Calculated properties

With r2SCAN+D4, we obtain for trigonal As2Se (P-3m1) a theoretical energy band gap of 0.00 eV.
Calculations on chalcopyrite LiInTe2 with evGW0 yield a theoretical energy band gap of 2.81 eV. Experimentally, LiInTe2 (I-42d) has a band gap of 1.5 eV (tetragonal, direct).
With DD-r2SCANH with spin-orbit coupling, we obtain for tetragonal BaBi2Ta2O9 (I4/mmm) a theoretical energy band gap of 3.54 eV.
With DFT-HSE06, we obtain for trigonal Sc2O2Se (P-3m1) a theoretical energy band gap of 2.10 eV.
With DFT-HSE06, we obtain for orthorhombic Zn2TaN3 (Cmc2_1) a theoretical energy band gap of 3.52 eV. Experiment gives Zn2TaN3 (alloy, P63mc) a band gap of 2.4 eV (film, UV-Vis absorption).
Calculations on Ti3GeO8 (P2/m) with DFT-HSE06 yield a theoretical energy band gap of 3.19 eV.
Calculations on tetragonal Ca3ScSi8 (P-4m2) with DFT-r2SCAN yield a theoretical energy band gap of 0.00 eV.
With DFT-HSE06, we obtain for monoclinic ErBO3 (C2/c) (remark: 4f levels left out) a theoretical energy band gap of 7.44 eV.
With DFT-HSE06, we obtain for Ti8In4BN3 (P-3m1) a theoretical energy band gap of 0.00 eV.
Calculations on orthorhombic BaSnSb2 (Pnma) with r2SCAN+rVV10 yield a theoretical energy band gap of 0.00 eV.
Calculations on grossular (Ca3Al2Si3O12) with r2SCAN0 yield a theoretical energy band gap of 8.34 eV.
Calculations on trigonal MgBe2P2 (P-3m1) with DFT-HSE06 yield a theoretical energy band gap of 1.29 eV.
With DFT-HSE06, we obtain for SrCuScS3 (Cmcm) a theoretical energy band gap of 1.89 eV. In the lab, SrCuScS3 (Cmcm) shows a band gap of 2.24 eV (powder, diffuse reflectance).
With DFT-PBEsol, we obtain for In2GeTe (I-42d) a theoretical energy band gap of 0.00 eV.
With DFT-HSE06, we obtain for Ga3AlN4 (Cm) a theoretical energy band gap of 3.73 eV. As measured, Al0.25Ga0.75N (alloy, amorphous) has an optical gap of 4.1 eV (film, from transmission cutoff near 300 nm, UV-visible transmission).
Calculations on rhombohedral Hf3NbN4 (R-3m) with DFT-r2SCAN yield a theoretical energy band gap of 0.00 eV.
Calculations on hexagonal LiBC (P6_3/mmc) with GW (G0W0 from r2SCAN) yield a theoretical energy band gap of 1.70 eV.
Calculations on monoclinic Ag2CdSiSe3S (Cm) with DFT-HSE06 yield a theoretical energy band gap of 1.47 eV.
With G0W0 with spin-orbit coupling, we obtain for monoclinic ordered In0.75Ga0.25N (Cm) a theoretical energy band gap of 0.83 eV.
With DFT-r2SCAN, we obtain for hexagonal ZrNiAl (P-62m) a theoretical energy band gap of 0.00 eV.
Calculations on tetragonal SiS2 (I-42d) with DD-RSH-CAM yield a theoretical energy band gap of 4.91 eV.
Calculations on rhombohedral PbSb2Te4 (R-3m) with HSE06+D3 yield a theoretical energy band gap of 0.41 eV.
Calculations on orthorhombic KNa2P (Pmmn) with HSEsol yield a theoretical energy band gap of 0.89 eV.
With DD-r2SCANH with spin-orbit coupling, we obtain for spinel Y2MgSe4 a theoretical energy band gap of 2.66 eV.